Task: estimate the HSE result for a (10-11) film of MgPd6Ga8 (about 12 Å thick (on the ordered crystal's own axes)).
Answer: density of states within about 0.2 eV of the Fermi level 0.238 states/eV per atom

Task: estimate the LAK result for a neutral Ta-on-V antisite (5-fold site) in Ta3V7Ge6 [P-62m] (32-atom cell, from the pure elements) (remark: doubtful: it includes the strain energy of another functional's geometry).
Answer: defect formation energy 0.04 eV

Task: estimate the MS-B86bl result for W substituting for V in VNi2Ga [I4/mmm] (1 in 8) (remark: doubtful: it includes the strain energy of another functional's geometry).
Answer: substitution energy 1.13 eV

Q: What does r2SCAN0 give for SrPtPoO6 [P312]?
A: The theoretical widest gap near the Fermi level is 3.280 eV and the theoretical gap between filled and empty levels is 3.280 eV.

Task: estimate the HSE result for Br2O4PbSn2Te [Amm2].
Answer: hole mass (harmonic mean over directions) 1.250 m_e

Q: What does r²SCAN give for mercury zinc oxide (HgZnO2) [I-42d]?
A: The volume is 14.5 Å³ per atom.

Q: What does HSE06+D3(BJ) give for Ga3In5Se7Te [Pm]?
A: The theoretical widest gap near the Fermi level is 1.281 eV and the theoretical gap between filled and empty levels is 1.281 eV.

Q: What does HSE03 give for a neutral Ge-on-Al antisite in La3AgAl3Ge2 [P31m] (27-atom cell)?
A: The density of states within about 0.4 eV of the Fermi level is 0.352 states/eV per atom.

Task: estimate the GGA-PBEsol result for Co5In2Ni intermetallic [Cm].
Answer: density of states within about 0.4 eV of the Fermi level 1.139 states/eV per atom, spin polarisation near the Fermi level -61.34 % and largest spin moment on one atom 1.861 μB

Q: What does rev-vdW-DF2 give for Ge3La2Pd2Si [Amm2] (remark: doubtful: it includes the strain energy of another functional's geometry)?
A: The energy of mixing from LaPdGe2 and LaPdSi2 in the Cmcm structure is 15.92 meV/atom.

Q: What does HISS give for the (001) surface of TiVO4 [P21/m] (17.9 Å film)?
A: The theoretical band gap is 3.95 eV.

Q: What does HSEsol give for the neutral N_{i} defect in IrLa2O2P2Ru [P-4m2] (32-atom simulation cell)?
A: The density of states within about 0.4 eV of the Fermi level is 0.098 states/eV per atom.

Task: estimate the r2SCAN+SOC result for SrLaIn intermetallic [P6_3/mmc].
Answer: volume 34.7 Å³ per atom

Task: estimate the HSE result for a (100)-oriented slab of Ti2Pd2Ag intermetallic (slab thickness of about 15 Å, surface indexed in the ordered cell) (remark: doubtful: the cells may be in different spin or electronic states, so their differences needn't come from the stated change).
Answer: work function 3.98 eV

Task: estimate the HSE result for the Hf_{Cu} defect in rhombohedral CuLaO3 (on 1 of 8 sublattice sites) (remark: doubtful: the cells may differ in a second way, such as a distortion that only some of them made, so their differences needn't come from the stated change).
Answer: density of states within about 0.4 eV of the Fermi level 0.097 states/eV per atom

Task: estimate the r2SCAN+D3(BJ) result for a nanosheet of AsCaClZn [R-3m] (1-layer slab).
Answer: energy of formation -1.52 eV per atom

Task: estimate the HSE result for the W_{Ni} defect in Ni3Sn-type InNi3 (on 1 of 18 sublattice sites).
Answer: density of states within about 0.4 eV of the Fermi level 0.286 states/eV per atom, spin polarisation near the Fermi level -2.88 %, net spin moment of the cell 11.88 μB and largest spin moment on one atom 1.035 μB

Q: What does B3LYP give for kesterite Cu2GeTe4Zn (remark: doubtful)?
A: The theoretical widest gap near the Fermi level is 0.892 eV.

Q: What does rMS-RPBEl give for the Nb_{Ta} defect (site 4 of 4) in a sheet of tantalum tungsten selenide (Ta4WSe10) (on 1 of 8 sublattice sites)?
A: The work function is 5.23 eV.

Task: estimate the GGA-PBEsol result for Si substituting for Au in TiAu2 [I4/mmm] (1 in 18).
Answer: density of states within about 0.4 eV of the Fermi level 0.710 states/eV per atom

Q: What does mBEEF give for niobium selenide (Nb3Se) [Pm-3n]?
A: The density of states within about 0.4 eV of the Fermi level is 0.508 states/eV per atom.

Q: What does DFT-LDA give for Co2B [I4/mcm]?
A: The density of states within about 0.4 eV of the Fermi level is 1.091 states/eV per atom, the spin polarisation near the Fermi level is -47.54 % and the largest spin moment on one atom is 0.919 μB.
Experiment gives it an ordered moment of 0.764 μB (for Co, saturation magnetization).

Task: estimate the optPBE-vdW result for a (311)-oriented surface of awaruite (FeNi3) (5.3 Å thin film).
Answer: density of states within about 0.2 eV of the Fermi level 1.137 states/eV per atom, spin polarisation near the Fermi level -67.78 % and largest spin moment on one atom 2.990 μB

Q: What does r²SCAN give for the neutral V_{Zn} defect (site 1 of 2) in magnesium tin zinc oxide (MgSnZn2O4) [Cm] (32-atom simulation cell)?
A: The theoretical widest gap near the Fermi level is 0.771 eV and the theoretical gap between filled and empty levels is 0.771 eV.

Q: What does GAM give for a (001)-oriented surface of Pt3Ag2 intermetallic [I4/mmm] (10.1 Å thin film)?
A: The density of states within about 0.2 eV of the Fermi level is 1.213 states/eV per atom.

Q: What does GGA-PBEsol give for a (100)-oriented surface of Nb2W3Mo6 intermetallic [C2/m] (14.2 Å thin film)?
A: The density of states within about 0.2 eV of the Fermi level is 0.668 states/eV per atom.

Q: What does optB88-vdW give for a (100)-oriented surface of CaMg2Zn9 intermetallic [C2/m] (8.5 Å thin film)?
A: The theoretical band gap is 0.00 eV.

Task: estimate the PET-MAD-S 1.6 (machine-learned potential) result for a (100)-oriented surface of CaGe2PtSi [I4mm] (17.4 Å thin film).
Answer: surface energy 0.88 J/m²

Task: estimate the PBEsol+DMFT result for yttrium manganese silicide (YMn2Si2) [I4/mmm].
Answer: largest lasting moment of a d shell in the paramagnet 1.807 μB and largest instantaneous moment of a d shell 2.535 μB

Q: What does mBEEF give for a (100)-oriented surface of titanium ruthenium boride (Ti2RuB2) [P4/mbm] (11.6 Å thin film)?
A: The density of states within about 0.2 eV of the Fermi level is 0.562 states/eV per atom.

Task: estimate the GGA-PBEsol result for the neutral V_{As} defect in AsIn4P3 [I2_12_12_1] (32-atom simulation cell) (remark: doubtful).
Answer: net spin moment of the cell 0.074 μB and largest spin moment on one atom 0.007 μB

Task: estimate the r²SCAN result for In substituting for Al in TaIr3Al2 [P4/mmm] (1 in 8).
Answer: density of states within about 0.4 eV of the Fermi level 0.296 states/eV per atom